Simulation summary

Calculations on wurtzite boron phosphide (uniaxial strain ε = -0.8% along [0001]) with PET-OMAD-S+D3(BJ) (machine-learned potential) yield a mean lattice thermal conductivity at 300 K of 503.1 W/(m K), a lattice thermal conductivity across the c axis at 300 K of 540.6 W/(m K), a lattice thermal conductivity along the c axis at 300 K of 428.2 W/(m K) and a mean lattice thermal conductivity at 300 K with a single isotope of each element of 551.6 W/(m K). Measurements on unstrained BP (F-43m) find a thermal conductivity of 350 W/(m K) (300 K) and a thermal conductivity of 540 W/(m K).
Calculations on SrCaF4 [P4/mmm] with PET-OMAD-S (machine-learned potential) yield a mean lattice thermal conductivity at 300 K of 4.709 W/(m K), a lattice thermal conductivity across the c axis at 300 K of 5.074 W/(m K), a lattice thermal conductivity along the c axis at 300 K of 3.979 W/(m K) and a mean lattice thermal conductivity at 300 K with a single isotope of each element of 4.717 W/(m K). Experimentally, SrCaF4 (alloy, Fm-3m) has a thermal conductivity of 3.38 W/(m K) (295 K).
Calculations on SnSi₄C₅ [R3m, no. 160] with r2SCAN (remark: doubtful) yield a mean lattice thermal conductivity at 300 K of 133.4 W/(m K), a lattice thermal conductivity along the c axis at 300 K of 51.45 W/(m K) and a mean lattice thermal conductivity at 300 K with a single isotope of each element of 165.5 W/(m K).
Calculations on In2Al2P3As [Pmm2] with PET-OMat-S+D3(BJ) (machine-learned potential) yield a mean lattice thermal conductivity at 300 K of 18.77 W/(m K) and a mean lattice thermal conductivity at 300 K with a single isotope of each element of 18.81 W/(m K).
With PET-OMat-S (machine-learned potential), we obtain for chalcopyrite copper indium sulfide a mean lattice thermal conductivity at 300 K of 7.358 W/(m K), a lattice thermal conductivity across the c axis at 300 K of 7.253 W/(m K), a lattice thermal conductivity along the c axis at 300 K of 7.569 W/(m K) and a mean lattice thermal conductivity at 300 K with a single isotope of each element of 7.382 W/(m K). In the lab, it shows a thermal conductivity of 0.037 W/(cm K) (chalcopyrite).
With r2SCAN, we obtain for Mg₂TeS [P4̄m2, no. 115] a mean lattice thermal conductivity at 300 K of 14.57 W/(m K), a lattice thermal conductivity across the c axis at 300 K of 16.23 W/(m K), a lattice thermal conductivity along the c axis at 300 K of 11.26 W/(m K) and a mean lattice thermal conductivity at 300 K with a single isotope of each element of 15.54 W/(m K).
With r2SCAN+D3(BJ), we obtain for ZrSnS₄ [P3̄m1, no. 164] (superlattice with 1/1 periodicity) a mean lattice thermal conductivity at 300 K of 11.38 W/(m K), a lattice thermal conductivity across the c axis at 300 K of 15.95 W/(m K) and a mean lattice thermal conductivity at 300 K with a single isotope of each element of 11.63 W/(m K).
With PET-OMat-S+D3(BJ) (machine-learned potential), we obtain for Cu2ZnSnS4 [I-4] (-4.5% uniaxial strain along [001]) a mean lattice thermal conductivity at 300 K of 9.037 W/(m K), a lattice thermal conductivity across the c axis at 300 K of 9.313 W/(m K), a lattice thermal conductivity along the c axis at 300 K of 8.486 W/(m K) and a mean lattice thermal conductivity at 300 K with a single isotope of each element of 9.202 W/(m K). Experimentally, unstrained Cu2ZnSnS4 (I-4) has a thermal conductivity of 5.1 W/(m K) (single crystal, 295 K, 3-omega method).
Calculations on wurtzite aluminum arsenide [P6₃mc, no. 186] (at 2 GPa) with PET-OMat-S+D3(BJ) (machine-learned potential) yield a mean lattice thermal conductivity at 300 K of 61.75 W/(m K), a lattice thermal conductivity across the c axis at 300 K of 59.52 W/(m K), a lattice thermal conductivity along the c axis at 300 K of 66.20 W/(m K) and a mean lattice thermal conductivity at 300 K with a single isotope of each element of 61.75 W/(m K). Experimentally, AlAs (F-43m) at ambient pressure has a thermal conductivity of 0.91 W/(cm K). Experimentally, AlAs (zincblende, F-43m) at ambient pressure has a thermal conductivity of 91 W/(m K) (298 K) and a thermal conductivity of 0.8 W/(cm K).
With r2SCAN, we obtain for Cu₂ZnPbSe₄ [I4̄2m, no. 121] (remark: doubtful; metallic, and in good metals electrons carry most of the heat; the lattice part leaves out scattering by electrons, so may be too high) a mean lattice thermal conductivity at 300 K of 5.372 W/(m K), a lattice thermal conductivity across the c axis at 300 K of 5.595 W/(m K), a lattice thermal conductivity along the c axis at 300 K of 4.927 W/(m K) and a mean lattice thermal conductivity at 300 K with a single isotope of each element of 5.417 W/(m K).
Calculations on Si2Ge3 [C2/m] with PET-OMAD-S (machine-learned potential) yield a mean lattice thermal conductivity at 300 K of 31.64 W/(m K) and a mean lattice thermal conductivity at 300 K with a single isotope of each element of 34.50 W/(m K).
With r2SCAN, we obtain for lithium tetraselenophosphate [P4̄3m, no. 215] a mean lattice thermal conductivity at 300 K of 1.537 W/(m K) and a mean lattice thermal conductivity at 300 K with a single isotope of each element of 1.559 W/(m K).
With PET-OMat-S (machine-learned potential), we obtain for Cu2InGaSe4 [I-42m] a mean lattice thermal conductivity at 300 K of 5.380 W/(m K), a lattice thermal conductivity across the c axis at 300 K of 5.614 W/(m K), a lattice thermal conductivity along the c axis at 300 K of 4.913 W/(m K) and a mean lattice thermal conductivity at 300 K with a single isotope of each element of 5.423 W/(m K).
With PBEsol, we obtain for MgHgSeTe [R3m, no. 160] (remark: doubtful: two programs disagree under PBEsol) a mean lattice thermal conductivity at 300 K of 2.217 W/(m K), a lattice thermal conductivity across the c axis at 300 K of 2.546 W/(m K) and a mean lattice thermal conductivity at 300 K with a single isotope of each element of 2.247 W/(m K).
With PET-OMAD-S (machine-learned potential), we obtain for kesterite CZTSe [I4̄, no. 82] (at 6 GPa) a mean lattice thermal conductivity at 300 K of 4.477 W/(m K), a lattice thermal conductivity across the c axis at 300 K of 4.458 W/(m K), a lattice thermal conductivity along the c axis at 300 K of 4.515 W/(m K) and a mean lattice thermal conductivity at 300 K with a single isotope of each element of 4.540 W/(m K). Experiment gives Cu2ZnSnSe4 (I-4) at ambient pressure a thermal conductivity of 3.2 W/(m K).
Calculations on scandium(III) sulfide [P2₁/m, no. 11] with PET-OMat-S (machine-learned potential) yield a mean lattice thermal conductivity at 300 K of 3.909 W/(m K) and a mean lattice thermal conductivity at 300 K with a single isotope of each element of 3.920 W/(m K).
Calculations on hexagonal cadmium sulfide with PET-MAD-S 1.6+D3(BJ) (machine-learned potential) yield a mean lattice thermal conductivity at 300 K of 11.24 W/(m K), a lattice thermal conductivity across the c axis at 300 K of 10.84 W/(m K), a lattice thermal conductivity along the c axis at 300 K of 12.04 W/(m K) and a mean lattice thermal conductivity at 300 K with a single isotope of each element of 11.76 W/(m K). In the lab, CdS (P63mc) shows a thermal conductivity of 20 W/(m K) (300 K, approximate), a thermal conductivity of 14 W/(m K) (greenockite, in the basal plane) and a thermal conductivity of 16 W/(m K) (greenockite, along c).
Calculations on ZnCdTe₂ [P4̄m2, no. 115] (superlattice with 1/1 periodicity) with PBEsol yield a mean lattice thermal conductivity at 300 K of 6.455 W/(m K), a lattice thermal conductivity across the c axis at 300 K of 6.677 W/(m K), a lattice thermal conductivity along the c axis at 300 K of 6.011 W/(m K) and a mean lattice thermal conductivity at 300 K with a single isotope of each element of 6.615 W/(m K). Experimentally, Cd0.5Zn0.5Te (alloy, F-43m) has a thermal conductivity of 2.473 W/(m K) (295 K, photopyroelectric diffusivity and effusivity).
With PET-OMAD-S+D3(BJ) (machine-learned potential), we obtain for tetragonal LaVO4 [I41/amd] a mean lattice thermal conductivity at 300 K of 3.773 W/(m K), a lattice thermal conductivity across the c axis at 300 K of 2.968 W/(m K), a lattice thermal conductivity along the c axis at 300 K of 5.381 W/(m K) and a mean lattice thermal conductivity at 300 K with a single isotope of each element of 3.776 W/(m K).
Calculations on open-framework silicon (Si24) with PET-OMat-S (machine-learned potential) yield a mean lattice thermal conductivity at 300 K of 56.82 W/(m K) and a mean lattice thermal conductivity at 300 K with a single isotope of each element of 58.97 W/(m K). Measurements on Si (Fd-3m) find a thermal conductivity of 150 W/(m K) (bulk).
With PBEsol, we obtain for CdHg₂Te₃ [I4̄m2, no. 119] (remark: doubtful: two programs disagree under PBEsol) a mean lattice thermal conductivity at 300 K of 1.584 W/(m K), a lattice thermal conductivity across the c axis at 300 K of 1.685 W/(m K), a lattice thermal conductivity along the c axis at 300 K of 1.383 W/(m K) and a mean lattice thermal conductivity at 300 K with a single isotope of each element of 1.590 W/(m K).
With PET-OMat-S (machine-learned potential), we obtain for GaAl₂P₂Sb [I4̄m2, no. 119] (at 1 GPa) a mean lattice thermal conductivity at 300 K of 22.43 W/(m K), a lattice thermal conductivity across the c axis at 300 K of 26.51 W/(m K) and a mean lattice thermal conductivity at 300 K with a single isotope of each element of 22.98 W/(m K).
With PET-OMat-S (machine-learned potential), we obtain for AlGa₇N₈ [P3m1, no. 156] a mean lattice thermal conductivity at 300 K of 107.9 W/(m K), a lattice thermal conductivity across the c axis at 300 K of 107.0 W/(m K), a lattice thermal conductivity along the c axis at 300 K of 109.6 W/(m K) and a mean lattice thermal conductivity at 300 K with a single isotope of each element of 116.0 W/(m K).
Calculations on KLiMgSe2 [I-4m2] with PBEsol (remark: doubtful: two programs disagree under PBEsol) yield a mean lattice thermal conductivity at 300 K of 1.403 W/(m K), a lattice thermal conductivity across the c axis at 300 K of 1.744 W/(m K) and a mean lattice thermal conductivity at 300 K with a single isotope of each element of 1.440 W/(m K).
With PET-OMat-S (machine-learned potential), we obtain for silver gallium selenide [P4̄m2, no. 115] (uniaxial strain ε = +0.8% along [110]) a mean lattice thermal conductivity at 300 K of 2.006 W/(m K), a lattice thermal conductivity across the c axis at 300 K of 2.248 W/(m K), a lattice thermal conductivity along the c axis at 300 K of 1.522 W/(m K) and a mean lattice thermal conductivity at 300 K with a single isotope of each element of 2.019 W/(m K). When unstrained AgGaSe2 (I-42d) is measured, the thermal conductivity is 1.1 W/(m K) (single crystal, in the basal plane) and the thermal conductivity is 1 W/(m K) (single crystal, along c). When unstrained AgGaSe2 (I-42d) is measured, the thermal conductivity is 1.1 W/(m K) (295 K, earlier value).
Calculations on rock-salt magnesium selenide [Fm3̄m, no. 225] (at 6 GPa) with PET-OMAD-S (machine-learned potential) yield a mean lattice thermal conductivity at 300 K of 17.96 W/(m K) and a mean lattice thermal conductivity at 300 K with a single isotope of each element of 18.99 W/(m K).
Calculations on In2GaN3 [P-3m1] (at 15 GPa) with PET-MAD-S 1.6 (machine-learned potential) yield a mean lattice thermal conductivity at 300 K of 12.01 W/(m K), a lattice thermal conductivity across the c axis at 300 K of 11.06 W/(m K), a lattice thermal conductivity along the c axis at 300 K of 13.92 W/(m K) and a mean lattice thermal conductivity at 300 K with a single isotope of each element of 12.05 W/(m K).
Calculations on ferroelectric lithium tantalate [R3c, no. 161] with r2SCAN yield a mean lattice thermal conductivity at 300 K of 6.768 W/(m K), a lattice thermal conductivity across the c axis at 300 K of 6.049 W/(m K), a lattice thermal conductivity along the c axis at 300 K of 8.207 W/(m K) and a mean lattice thermal conductivity at 300 K with a single isotope of each element of 6.779 W/(m K). When LiTaO3 (R3c) is measured, the thermal conductivity is 4.2 W/(m K) (single crystal) and the thermal conductivity is 4.4 W/(m K) (298 K).
With PET-MAD-S 1.6 (machine-learned potential), we obtain for Cd₃HgS₄ [R3m, no. 160] a mean lattice thermal conductivity at 300 K of 1.709 W/(m K), a lattice thermal conductivity across the c axis at 300 K of 2.147 W/(m K), a lattice thermal conductivity along the c axis at 300 K of 0.833 W/(m K) and a mean lattice thermal conductivity at 300 K with a single isotope of each element of 1.741 W/(m K).
Calculations on SnSiO₄ [Cmmm, no. 65] with PET-OMat-S (machine-learned potential) yield a mean lattice thermal conductivity at 300 K of 23.52 W/(m K) and a mean lattice thermal conductivity at 300 K with a single isotope of each element of 24.38 W/(m K).
With PET-MAD-S 1.6 (machine-learned potential), we obtain for SiGe₇ [P3m1, no. 156] a mean lattice thermal conductivity at 300 K of 37.28 W/(m K), a lattice thermal conductivity across the c axis at 300 K of 40.82 W/(m K), a lattice thermal conductivity along the c axis at 300 K of 30.19 W/(m K) and a mean lattice thermal conductivity at 300 K with a single isotope of each element of 41.91 W/(m K).
Calculations on wurtzite CdSe [P63mc] (-0.8% biaxial strain in the (11-20) plane) with PET-OMAD-S (machine-learned potential) yield a mean lattice thermal conductivity at 300 K of 7.587 W/(m K), a lattice thermal conductivity across the c axis at 300 K of 7.283 W/(m K), a lattice thermal conductivity along the c axis at 300 K of 8.196 W/(m K) and a mean lattice thermal conductivity at 300 K with a single isotope of each element of 7.801 W/(m K). Experiment gives unstrained CdSe (hexagonal, P63mc) a thermal conductivity of 6.9 W/(m K) (single crystal, along c). Experiment gives unstrained CdSe (hexagonal, point group 6mm, P63mc) a thermal conductivity of 6.2 W/(m K) (single crystal, in the basal plane, 293 K). Experiment gives unstrained CdSe (wurtzite, P63mc) a thermal conductivity of 0.09 W/(cm K) (300 K).